{"formula": "magnesium sulfate", "sg": "I-4, tetragonal", "experiment": "MgSO4 (Pnma): volume 11.30 Å³/atom (4 K, diffraction)", "xc": "HSE06 hybrid DFT", "cell volume per atom [Å³ per atom]": 18}
{"formula": "TlAgRb2I4", "sg": "P2/m, monoclinic", "xc": "r2SCAN meta-GGA", "remark": "doubtful", "harmonic average of the effective mass of holes over crystal directions [m_0]": 1.379}